Relaxed structures from a DFT study of As on O's site in SrBi2Ta2O9 (Cmc21)

They can include metastable forms and reference structures, such as a clean host or a free molecule. Learned potentials proposed many of the starting structures, and made any amorphous part.

A periodic cell (AsBi36O161Sr18Ta36, charge +4, atomic moments summing to 0.7 μB), relaxed in r2SCAN with forces of up to 0.15 eV/Å left:
252
Lattice="12.5713 8.3291 0 12.5713 -8.3291 0 0 0 -16.6749" pbc="T T T"
Bi 7.537 -1.289 -16.406
Bi 17.579 -1.087 -16.442
Bi 20.067 1.571 -16.37
Bi 17.594 4.321 -16.322
Bi 7.511 4.503 -16.247
O 10.47 -2.721 -15.503
O 14.762 -2.707 -15.494
O 2.244 0.089 -15.501
O 23.014 0.072 -15.49
O 10.449 2.845 -15.513
O 14.687 2.861 -15.522
O 10.855 -5.543 -15.387
O 14.457 -5.524 -15.363
O 10.869 0.04 -15.41
O 14.299 0.064 -15.412
O 10.892 5.595 -15.408
O 14.302 5.616 -15.404
O 6.243 0.022 -15.265
O 5.954 2.671 -15.228
O 6.322 -2.729 -15.119
O 18.759 -2.61 -15.063
O 18.83 0.128 -15.148
O 18.826 2.865 -15.121
O 12.625 -7.229 -14.087
O 12.579 -1.642 -14.123
O 8.611 -1.053 -14.101
O 12.575 3.962 -14.079
O 16.54 4.519 -14.122
O 8.617 4.625 -14.145
Ta 14.458 -6.984 -14.023
Sr 12.575 -4.145 -14.013
Ta 10.485 -1.384 -14.025
Ta 14.552 -1.297 -14.037
O 16.513 -1.061 -13.974
Ta 22.911 1.414 -14.011
Sr 12.545 1.458 -14.019
O 21.104 1.717 -14.029
Ta 10.453 4.184 -14.019
Ta 14.683 4.18 -14.014
Sr 12.547 6.863 -13.992
As 4.893 2.381 -13.857
Bi 7.516 -4.301 -13.552
Bi 5.038 -1.607 -13.562
Bi 17.145 -3.218 -13.452
Bi 20.188 -1.435 -13.466
Bi 7.737 0.978 -13.542
Bi 17.619 1.269 -13.529
O 14.677 -2.828 -12.766
O 23.043 -0.068 -12.75
O 10.444 2.7 -12.759
O 10.503 -2.85 -12.744
O 2.24 -0.058 -12.749
O 10.893 -0.058 -12.653
O 14.668 2.709 -12.738
O 10.893 -5.626 -12.641
O 14.38 -5.629 -12.629
O 14.221 -0.021 -12.622
O 6.106 2.459 -12.599
O 10.859 5.502 -12.619
O 14.306 5.517 -12.626
O 6.348 -0.211 -12.41
O 6.292 -2.902 -12.329
O 18.857 -2.707 -12.294
O 18.909 0.004 -12.317
O 18.826 2.723 -12.331
O 16.542 -4.294 -11.384
O 8.635 0.963 -11.446
O 12.595 7.211 -11.351
O 8.637 -4.525 -11.347
O 12.598 -3.949 -11.347
O 3.98 -1.768 -11.316
O 21.208 -1.728 -11.348
O 16.513 1.04 -11.31
O 12.54 1.645 -11.301
Sr 12.57 -6.931 -11.158
Ta 10.479 -4.176 -11.239
Ta 14.669 -4.152 -11.206
Ta 2.14 -1.4 -11.226
Sr 12.556 -1.398 -11.18
Ta 10.497 1.388 -11.236
Ta 14.668 1.398 -11.223
Sr 12.586 4.17 -11.227
Ta 10.512 6.946 -11.23
Bi 7.533 -1.277 -10.752
Bi 20.114 1.604 -10.766
Bi 17.59 4.327 -10.754
Bi 7.569 4.426 -10.661
Bi 17.59 -1.111 -10.643
Bi 4.985 1.518 -10.569
O 10.487 -2.703 -9.963
O 14.636 -2.672 -9.951
O 2.135 0.093 -9.969
O 23.066 0.093 -9.956
O 10.417 2.858 -9.977
O 14.66 2.875 -9.961
O 10.897 5.624 -9.855
O 10.889 -5.491 -9.845
O 14.337 -5.486 -9.842
O 10.841 0.055 -9.848
O 14.262 0.07 -9.845
O 14.275 5.622 -9.839
O 6.286 -2.691 -9.55
O 6.278 0.078 -9.568
O 6.301 2.896 -9.599
O 18.851 -2.625 -9.506
O 18.898 0.152 -9.509
O 18.85 2.894 -9.549
O 8.625 4.582 -8.65
O 16.517 -0.977 -8.553
O 3.979 1.736 -8.552
O 12.613 -7.162 -8.532
O 12.571 -1.601 -8.51
O 8.611 -1.023 -8.524
O 21.201 1.791 -8.532
O 12.541 3.932 -8.534
Ta 10.496 4.185 -8.458
O 16.52 4.545 -8.519
Ta 10.464 -6.909 -8.447
Ta 14.658 -6.934 -8.43
Sr 12.584 -4.139 -8.415
Ta 10.465 -1.374 -8.445
Ta 14.655 -1.355 -8.441
Sr 12.566 1.401 -8.428
Ta 14.675 4.194 -8.448
Sr 12.572 6.964 -8.421
Bi 7.56 -4.32 -7.986
Bi 5.016 -1.574 -7.964
Bi 17.618 -4.291 -7.936
Bi 20.131 -1.497 -7.931
Bi 7.592 1.195 -7.941
Bi 17.602 1.268 -7.94
O 10.473 -2.852 -7.176
O 14.691 -2.837 -7.178
O 2.132 -0.078 -7.177
O 23.043 -0.057 -7.18
O 10.426 2.716 -7.188
O 14.669 2.71 -7.184
O 10.9 -5.597 -7.065
O 14.306 -5.598 -7.06
O 10.865 -0.04 -7.069
O 14.271 -0.033 -7.056
O 10.84 5.512 -7.07
O 14.255 5.507 -7.063
O 6.306 -2.863 -6.778
O 18.861 -2.846 -6.761
O 6.277 -0.089 -6.782
O 18.868 -0.062 -6.756
O 6.328 2.692 -6.799
O 18.858 2.714 -6.766
O 8.632 -4.552 -5.775
O 16.549 -4.516 -5.794
O 3.949 -1.786 -5.773
O 21.192 -1.731 -5.759
O 8.619 1.004 -5.794
O 16.528 1.038 -5.758
O 12.572 7.194 -5.75
Ta 10.48 -4.179 -5.671
Ta 14.694 -4.161 -5.668
O 12.594 -3.928 -5.732
Ta 2.103 -1.394 -5.669
Sr 12.57 -1.394 -5.653
Ta 23.048 -1.386 -5.671
Ta 10.479 1.386 -5.674
Ta 14.674 1.392 -5.675
O 12.557 1.645 -5.744
Sr 12.561 4.168 -5.654
Sr 12.583 -6.935 -5.637
Bi 7.565 -1.235 -5.235
Bi 17.608 -1.205 -5.194
Bi 5.081 1.563 -5.234
Bi 20.146 1.574 -5.199
Bi 7.575 4.349 -5.205
Bi 17.613 4.312 -5.247
O 10.463 -2.706 -4.395
O 14.712 -2.692 -4.392
O 2.119 0.075 -4.388
O 23.027 0.083 -4.387
O 10.444 2.862 -4.396
O 14.685 2.872 -4.402
O 10.874 -5.501 -4.283
O 14.313 -5.499 -4.28
O 10.857 0.059 -4.289
O 14.273 0.068 -4.288
O 10.877 5.613 -4.29
O 14.26 5.617 -4.283
O 6.319 -2.715 -4.029
O 18.878 -2.66 -4.009
O 6.311 0.089 -4.044
O 18.892 0.092 -3.989
O 6.349 2.859 -4.039
O 18.846 2.857 -3.999
O 12.574 -1.616 -2.986
O 8.63 -1.015 -2.996
O 16.532 -0.983 -2.981
O 21.192 1.795 -2.996
O 12.577 3.94 -2.96
O 8.625 4.577 -2.993
O 16.524 4.578 -2.997
O 12.562 -7.173 -2.946
Ta 10.471 -6.923 -2.895
Ta 14.691 -6.913 -2.891
Sr 12.584 -4.15 -2.882
Ta 10.487 -1.375 -2.901
Ta 14.679 -1.351 -2.905
Sr 12.563 1.41 -2.884
O 3.977 1.75 -2.912
Ta 10.475 4.194 -2.894
Ta 14.662 4.201 -2.913
Sr 12.573 6.969 -2.874
Bi 5.011 -1.653 -2.523
Bi 20.12 -1.568 -2.479
Bi 7.631 1.203 -2.549
Bi 17.61 1.254 -2.493
Bi 7.562 -4.341 -2.441
Bi 17.614 -4.338 -2.438
O 10.511 -2.841 -1.594
O 14.639 -2.816 -1.605
O 2.088 -0.051 -1.598
O 22.994 -0.061 -1.59
O 10.467 2.717 -1.617
O 14.7 2.722 -1.632
O 10.873 -5.589 -1.505
O 14.26 -5.592 -1.506
O 10.889 -0.04 -1.521
O 14.269 -0.034 -1.514
O 10.881 5.528 -1.51
O 14.276 5.521 -1.505
O 6.329 -0.111 -1.329
O 6.318 2.61 -1.312
O 6.302 -2.856 -1.238
O 18.84 -2.822 -1.227
O 18.888 -0.042 -1.243
O 18.838 2.705 -1.233
O 16.535 -4.526 -0.371
O 3.974 -1.734 -0.259
O 8.631 0.965 -0.258
Sr 12.56 -6.936 -0.172
O 8.623 -4.528 -0.217
Sr 12.566 -1.411 -0.154
O 16.521 1.014 -0.235
Ta 14.663 1.419 -0.157
O 12.588 1.632 -0.178
Ta 10.471 -4.185 -0.118
Ta 14.717 -4.157 -0.136
O 12.601 -3.976 -0.096
O 21.194 -1.885 -0.119
Ta 2.13 -1.403 -0.123
Bi 5.072 1.281 -0.108
Ta 10.451 1.374 -0.13
Sr 12.571 4.161 -0.097
Ta 10.483 6.927 -0.105
O 12.567 7.207 -0.136

A periodic cell (AsBi36O161Sr18Ta36, charge +7), relaxed in r2SCAN:
252
Lattice="12.5713 8.3291 0 12.5713 -8.3291 0 0 0 -16.6749" pbc="T T T"
Bi 7.405 -1.164 -16.443
Bi 17.618 -1.09 -16.43
Bi 17.615 4.364 -16.389
Bi 20.092 1.647 -16.332
Bi 7.643 4.576 -16.344
O 10.412 -2.683 -15.539
O 14.663 -2.718 -15.484
O 2.08 0.052 -15.495
O 23.005 0.088 -15.493
O 14.732 2.848 -15.491
O 10.406 2.878 -15.536
O 10.839 -5.506 -15.386
O 14.304 -5.517 -15.394
O 14.39 0.04 -15.381
O 10.793 0.103 -15.385
O 6.132 0.65 -15.402
O 10.943 5.607 -15.401
O 14.279 5.592 -15.401
O 6.208 -2.546 -15.177
O 18.816 -2.659 -15.136
O 18.846 0.136 -15.115
O 18.809 2.919 -15.096
O 8.657 4.692 -14.184
O 12.588 -7.183 -14.06
O 12.531 -1.553 -14.1
O 8.606 -0.953 -14.091
O 3.952 1.731 -14.114
O 12.582 3.901 -14.061
Ta 14.501 -6.952 -14.013
Sr 12.577 -4.14 -13.997
Ta 10.508 -1.43 -14.048
Ta 14.689 -1.354 -14.005
O 16.581 -1.31 -13.952
As 5.596 1.398 -13.968
Sr 12.588 1.378 -14.017
Ta 22.95 1.431 -13.997
O 21.128 1.789 -14.043
Ta 10.481 4.242 -14.04
Ta 14.617 4.162 -14
O 16.523 4.558 -14.035
Sr 12.573 6.944 -13.981
O 6.339 2.91 -13.735
Bi 17.345 -3.644 -13.613
Bi 7.575 -4.258 -13.473
Bi 4.805 -1.821 -13.508
Bi 20.166 -1.466 -13.489
Bi 8.591 1.179 -13.52
Bi 17.685 1.326 -13.549
O 10.492 -2.856 -12.757
O 10.334 2.648 -12.83
O 14.546 -2.843 -12.743
O 2.133 -0.074 -12.734
O 23.023 -0.071 -12.743
O 10.75 0.009 -12.673
O 6.09 0.397 -12.69
O 14.686 2.705 -12.71
O 10.872 -5.609 -12.619
O 14.291 -5.604 -12.616
O 14.315 -0.032 -12.607
O 10.886 5.482 -12.597
O 14.27 5.516 -12.622
O 18.8 -2.746 -12.356
O 6.269 -2.826 -12.334
O 18.927 0.018 -12.292
O 18.858 2.738 -12.325
O 16.558 -4.358 -11.485
O 8.611 -4.48 -11.397
O 21.195 -1.762 -11.353
O 8.637 1.044 -11.394
O 12.523 1.651 -11.353
O 12.557 -3.959 -11.256
O 3.941 -1.809 -11.34
O 12.578 7.209 -11.302
Sr 12.558 -6.911 -11.174
Ta 10.483 -4.168 -11.217
Ta 14.69 -4.16 -11.234
Ta 2.088 -1.381 -11.209
Sr 12.582 -1.411 -11.22
Ta 23.066 -1.372 -11.214
O 16.566 1.087 -11.222
Ta 14.739 1.388 -11.216
Sr 12.603 4.195 -11.181
Ta 10.592 1.418 -11.136
Bi 20.114 1.571 -10.762
Bi 17.625 -1.152 -10.729
Bi 17.613 4.336 -10.688
Bi 7.602 -1.244 -10.572
Bi 7.628 4.442 -10.62
Bi 4.906 1.575 -10.459
O 10.429 -2.661 -9.996
O 14.663 -2.674 -9.964
O 2.171 0.093 -9.957
O 10.443 2.934 -10.006
O 23.03 0.101 -9.946
O 14.625 2.859 -9.937
O 10.804 -5.488 -9.817
O 14.388 -5.483 -9.845
O 10.867 0.09 -9.816
O 14.239 0.067 -9.846
O 10.879 5.648 -9.828
O 14.268 5.62 -9.822
O 6.23 0.092 -9.581
O 6.301 2.925 -9.584
O 6.35 -2.706 -9.506
O 18.879 -2.598 -9.531
O 18.902 0.13 -9.519
O 18.862 2.866 -9.52
O 12.623 -7.141 -8.553
O 8.612 -1.02 -8.631
O 8.625 4.575 -8.631
O 12.525 -1.62 -8.534
Ta 14.696 -1.349 -8.465
O 16.533 -1.003 -8.544
O 3.988 1.717 -8.512
O 12.537 3.947 -8.505
O 16.533 4.539 -8.532
Ta 14.625 -6.928 -8.415
Sr 12.595 -4.158 -8.429
Ta 10.523 -1.399 -8.419
Sr 12.609 1.414 -8.372
Ta 22.993 1.422 -8.425
O 21.163 1.739 -8.439
Ta 10.512 4.21 -8.419
Ta 14.683 4.197 -8.437
Sr 12.566 6.972 -8.399
Bi 7.567 -4.306 -7.953
Bi 17.621 1.281 -7.993
Bi 17.616 -4.212 -7.906
Bi 5.005 -1.548 -7.897
Bi 20.126 -1.454 -7.943
Bi 7.591 1.266 -7.904
O 10.437 -2.873 -7.189
O 14.651 -2.828 -7.188
O 2.111 -0.07 -7.168
O 23.083 -0.065 -7.166
O 10.418 2.693 -7.221
O 14.674 2.719 -7.163
O 10.897 -5.6 -7.053
O 10.828 -0.061 -7.055
O 14.278 -0.038 -7.064
O 14.274 5.512 -7.054
O 14.307 -5.592 -7.047
O 10.837 5.515 -7.033
O 6.321 -2.845 -6.752
O 18.873 -2.808 -6.763
O 6.261 -0.034 -6.762
O 18.874 -0.024 -6.761
O 6.318 2.721 -6.783
O 18.829 2.739 -6.752
O 8.628 -4.56 -5.753
O 16.55 -4.45 -5.814
O 3.967 -1.743 -5.791
O 8.604 1.047 -5.806
O 12.548 1.637 -5.752
Ta 10.476 -4.175 -5.654
Ta 14.689 -4.13 -5.675
O 12.582 -3.927 -5.71
O 21.188 -1.716 -5.709
O 16.536 1.022 -5.729
Ta 10.48 1.402 -5.662
Ta 14.69 1.385 -5.667
Ta 14.673 6.934 -5.657
O 12.593 7.191 -5.711
Sr 12.565 -6.93 -5.644
Sr 12.578 -1.381 -5.632
Ta 23.042 -1.37 -5.647
Sr 12.588 4.172 -5.627
Bi 5.096 1.578 -5.266
Bi 7.575 -1.19 -5.169
Bi 17.576 -1.139 -5.202
Bi 20.131 1.593 -5.225
Bi 17.633 4.31 -5.24
Bi 7.607 4.391 -5.183
O 10.44 -2.68 -4.405
O 14.699 -2.68 -4.388
O 2.152 0.089 -4.382
O 23.032 0.104 -4.378
O 10.447 2.89 -4.423
O 14.694 2.86 -4.384
O 10.867 -5.494 -4.263
O 14.362 -5.49 -4.272
O 10.835 0.078 -4.28
O 14.271 0.069 -4.283
O 10.88 5.629 -4.275
O 14.317 5.616 -4.27
O 6.318 -2.691 -4.011
O 18.873 -2.638 -3.988
O 6.291 0.136 -4.032
O 18.897 0.094 -3.977
O 6.289 2.935 -4.025
O 18.85 2.872 -3.998
O 12.578 -7.174 -2.957
O 12.565 -1.602 -2.977
O 8.611 -0.963 -2.959
O 16.533 -0.984 -2.983
O 21.168 1.798 -2.958
O 12.587 3.952 -2.969
O 8.62 4.563 -3.005
Ta 10.433 -6.905 -2.89
Ta 14.594 -6.92 -2.908
Sr 12.574 -4.121 -2.885
Ta 10.473 -1.359 -2.889
Ta 14.676 -1.344 -2.89
Sr 12.575 1.414 -2.879
Ta 10.475 4.207 -2.897
Ta 14.677 4.186 -2.892
O 16.543 4.564 -2.916
Sr 12.574 6.947 -2.878
O 3.95 1.706 -2.699
Bi 17.671 -4.139 -2.531
Bi 4.979 -1.636 -2.545
Bi 20.126 -1.442 -2.524
Bi 7.574 1.271 -2.467
Bi 17.597 1.287 -2.455
Bi 7.573 -4.317 -2.448
O 10.461 -2.85 -1.624
O 14.656 -2.817 -1.599
O 22.981 -0.061 -1.603
O 2.061 -0.044 -1.581
O 10.51 2.714 -1.64
O 14.684 2.721 -1.6
O 10.881 -5.597 -1.502
O 14.226 -5.584 -1.492
O 10.9 -0.043 -1.502
O 14.276 -0.029 -1.5
O 10.855 5.517 -1.5
O 14.255 5.519 -1.502
O 18.884 -2.758 -1.259
O 6.193 -0.034 -1.313
O 6.217 2.715 -1.287
O 6.338 -2.783 -1.23
O 18.91 -0.009 -1.239
O 18.819 2.77 -1.216
Bi 4.592 1.505 -0.556
O 16.502 -4.578 -0.265
O 3.951 -1.717 -0.27
O 8.622 1.014 -0.318
O 16.552 1.026 -0.257
O 8.609 -4.534 -0.235
O 12.531 7.195 -0.177
Sr 12.557 -6.936 -0.114
Ta 10.467 -4.183 -0.134
Ta 14.65 -4.158 -0.126
O 12.556 -3.921 -0.137
O 21.21 -1.867 -0.108
Sr 12.586 -1.375 -0.115
Ta 10.458 1.39 -0.147
Ta 14.688 1.399 -0.126
O 12.603 1.61 -0.121
Sr 12.573 4.145 -0.126
Ta 14.681 6.915 -0.121
Ta 10.525 6.963 -0.113

A periodic cell (AsBi36O161Sr18Ta36, charge +6, atomic moments summing to 0.8 μB), relaxed in r2SCAN:
252
Lattice="12.5713 8.3291 0 12.5713 -8.3291 0 0 0 -16.6749" pbc="T T T"
Bi 7.373 -1.16 -16.388
Bi 17.595 -1.095 -16.362
Bi 17.626 4.329 -16.385
Bi 20.105 1.62 -16.318
Bi 7.648 4.596 -16.321
O 10.419 -2.695 -15.522
O 14.719 -2.698 -15.5
O 2.107 0.057 -15.508
O 23.041 0.092 -15.491
O 14.697 2.849 -15.501
O 10.441 2.872 -15.517
O 10.875 -5.504 -15.387
O 14.363 -5.506 -15.388
O 10.861 0.077 -15.402
O 14.317 0.05 -15.393
O 5.982 0.434 -15.377
O 10.95 5.622 -15.404
O 14.314 5.602 -15.397
O 18.807 -2.666 -15.112
O 6.215 -2.605 -15.141
O 18.862 0.134 -15.1
O 18.834 2.918 -15.105
O 8.667 4.668 -14.179
O 12.646 -7.164 -14.054
O 12.55 -1.617 -14.111
O 8.633 -0.909 -14.116
O 4.036 1.684 -14.115
O 21.161 1.785 -14.071
O 12.586 3.931 -14.088
Ta 10.41 -6.896 -14.004
Ta 14.599 -6.949 -14.01
Sr 12.608 -4.164 -13.993
Ta 10.546 -1.416 -14.033
Ta 14.693 -1.336 -14.012
O 16.564 -1.116 -14.024
Sr 12.586 1.406 -14.011
Ta 10.505 4.248 -14.027
Ta 14.624 4.158 -13.998
O 16.523 4.474 -14.005
Sr 12.598 6.967 -13.983
As 5.713 1.295 -13.865
Bi 8.564 1.239 -13.709
O 6.251 2.94 -13.6
Bi 7.525 -4.259 -13.5
Bi 17.321 -3.751 -13.543
Bi 4.746 -1.831 -13.495
Bi 20.127 -1.475 -13.491
Bi 17.642 1.294 -13.517
O 14.634 -2.832 -12.751
O 10.45 2.736 -12.766
O 10.482 -2.849 -12.743
O 2.165 -0.086 -12.736
O 10.867 -0.025 -12.657
O 23.045 -0.049 -12.732
O 14.638 2.693 -12.719
O 10.889 -5.596 -12.624
O 14.351 -5.606 -12.616
O 14.273 -0.034 -12.61
O 10.907 5.533 -12.616
O 14.266 5.513 -12.624
O 5.735 0.238 -12.504
O 6.245 -2.831 -12.332
O 18.773 -2.75 -12.337
O 18.905 -0.002 -12.287
O 18.853 2.729 -12.32
O 8.647 1.054 -11.553
O 16.571 -4.383 -11.457
O 8.614 -4.487 -11.357
O 12.605 -3.955 -11.293
O 3.92 -1.861 -11.323
O 21.195 -1.761 -11.347
O 16.54 1.072 -11.277
O 12.529 1.648 -11.303
O 12.591 7.223 -11.289
Sr 12.58 -6.909 -11.197
Ta 10.467 -4.177 -11.231
Ta 14.677 -4.15 -11.224
Sr 12.576 -1.409 -11.21
Ta 23.058 -1.37 -11.223
Ta 10.561 1.404 -11.181
Ta 14.703 1.387 -11.216
Sr 12.582 4.182 -11.197
Ta 14.648 6.943 -11.2
Bi 17.609 -1.154 -10.712
Bi 20.111 1.581 -10.746
Bi 17.592 4.319 -10.694
Bi 7.524 -1.221 -10.617
Bi 7.605 4.432 -10.627
Bi 4.847 1.584 -10.457
O 10.483 -2.694 -9.979
O 14.679 -2.666 -9.96
O 2.197 0.102 -9.958
O 10.413 2.88 -9.97
O 14.646 2.87 -9.951
O 23.033 0.092 -9.94
O 10.847 -5.496 -9.836
O 14.391 -5.48 -9.836
O 10.825 0.071 -9.84
O 14.246 0.068 -9.84
O 10.878 5.63 -9.848
O 14.247 5.621 -9.814
O 6.199 0.108 -9.563
O 6.291 2.918 -9.588
O 6.32 -2.695 -9.522
O 18.866 -2.604 -9.523
O 18.889 0.133 -9.515
O 18.858 2.873 -9.512
O 8.594 -1.056 -8.671
O 12.616 -7.15 -8.557
O 8.616 4.577 -8.636
O 12.527 -1.605 -8.529
Ta 14.685 -1.346 -8.453
O 16.524 -0.984 -8.528
O 3.973 1.734 -8.456
O 21.178 1.764 -8.479
O 12.53 3.933 -8.518
O 16.518 4.544 -8.526
Ta 10.44 -6.904 -8.438
Ta 14.621 -6.931 -8.402
Sr 12.584 -4.146 -8.433
Ta 10.496 -1.396 -8.438
Sr 12.572 1.403 -8.395
Ta 10.499 4.202 -8.433
Ta 14.667 4.192 -8.439
Sr 12.55 6.966 -8.405
Bi 7.564 -4.308 -7.953
Bi 17.609 1.274 -7.97
Bi 17.609 -4.222 -7.909
Bi 4.994 -1.56 -7.904
Bi 20.124 -1.461 -7.933
Bi 7.565 1.26 -7.907
O 10.433 -2.858 -7.179
O 14.655 -2.838 -7.193
O 2.094 -0.083 -7.17
O 23.072 -0.052 -7.163
O 10.415 2.716 -7.191
O 14.657 2.707 -7.176
O 10.9 -5.591 -7.062
O 10.803 -0.05 -7.071
O 14.261 -0.042 -7.058
O 10.831 5.522 -7.051
O 14.255 5.504 -7.05
O 14.281 -5.595 -7.04
O 6.312 -2.848 -6.755
O 18.869 -2.819 -6.758
O 6.254 -0.048 -6.756
O 18.872 -0.031 -6.752
O 6.31 2.712 -6.782
O 18.839 2.73 -6.744
O 8.628 -4.561 -5.756
O 16.543 -4.468 -5.811
O 3.952 -1.76 -5.782
O 8.591 1.046 -5.799
O 12.536 1.63 -5.751
Ta 10.476 -4.174 -5.656
Ta 14.683 -4.134 -5.673
O 12.579 -3.921 -5.711
O 21.183 -1.718 -5.726
O 16.522 1.025 -5.745
Ta 10.464 1.399 -5.662
Ta 14.672 1.386 -5.67
Ta 14.665 6.926 -5.655
O 12.573 7.191 -5.713
Sr 12.56 -6.934 -5.637
Sr 12.558 -1.378 -5.637
Ta 23.043 -1.37 -5.649
Sr 12.564 4.166 -5.634
Bi 7.567 -1.199 -5.176
Bi 17.577 -1.152 -5.191
Bi 5.086 1.583 -5.246
Bi 20.131 1.589 -5.209
Bi 17.626 4.304 -5.23
Bi 7.6 4.395 -5.171
O 10.441 -2.689 -4.396
O 14.697 -2.676 -4.397
O 2.14 0.086 -4.387
O 23.021 0.099 -4.372
O 10.438 2.874 -4.402
O 14.676 2.864 -4.396
O 10.868 -5.496 -4.265
O 14.356 -5.489 -4.269
O 10.825 0.065 -4.285
O 14.263 0.071 -4.284
O 10.868 5.62 -4.28
O 14.287 5.615 -4.269
O 6.32 -2.7 -4.011
O 18.869 -2.633 -3.984
O 6.298 0.134 -4.028
O 18.889 0.098 -3.97
O 6.298 2.921 -4.008
O 18.848 2.867 -3.985
O 12.577 -7.178 -2.959
O 12.565 -1.6 -2.972
O 8.603 -0.983 -2.956
O 16.527 -0.978 -2.993
O 12.576 3.942 -2.96
O 8.615 4.574 -3
O 16.531 4.562 -2.955
Ta 10.439 -6.904 -2.879
Ta 14.6 -6.919 -2.904
Sr 12.575 -4.123 -2.877
Ta 10.462 -1.363 -2.887
Ta 14.671 -1.345 -2.895
Sr 12.562 1.408 -2.878
O 21.173 1.802 -2.95
Ta 10.466 4.203 -2.89
Ta 14.665 4.181 -2.895
Sr 12.569 6.948 -2.876
O 3.953 1.692 -2.697
Bi 17.661 -4.164 -2.489
Bi 4.977 -1.643 -2.537
Bi 20.12 -1.451 -2.5
Bi 7.559 1.255 -2.456
Bi 7.565 -4.319 -2.439
Bi 17.599 1.268 -2.437
O 10.479 -2.848 -1.611
O 14.668 -2.822 -1.613
O 22.982 -0.058 -1.598
O 2.067 -0.048 -1.587
O 10.467 2.718 -1.624
O 14.696 2.716 -1.609
O 10.895 -5.595 -1.496
O 14.234 -5.589 -1.493
O 10.877 -0.036 -1.509
O 14.278 -0.031 -1.502
O 10.857 5.52 -1.499
O 14.259 5.513 -1.504
O 18.889 -2.78 -1.252
O 6.184 -0.041 -1.315
O 6.216 2.686 -1.26
O 6.317 -2.807 -1.227
O 18.897 -0.021 -1.222
O 18.821 2.761 -1.202
Bi 4.583 1.474 -0.517
O 16.516 -4.58 -0.298
O 3.961 -1.716 -0.291
O 8.623 -4.542 -0.222
O 8.619 1.01 -0.226
O 16.539 1.021 -0.217
O 12.588 1.63 -0.166
O 12.542 7.194 -0.184
Sr 12.584 -6.932 -0.092
Ta 10.468 -4.179 -0.12
Ta 14.662 -4.148 -0.124
O 12.586 -3.921 -0.127
O 21.212 -1.858 -0.1
Sr 12.58 -1.38 -0.12
Ta 10.469 1.389 -0.137
Ta 14.676 1.396 -0.125
Sr 12.58 4.153 -0.116
Ta 14.694 6.915 -0.124
Ta 10.536 6.961 -0.108
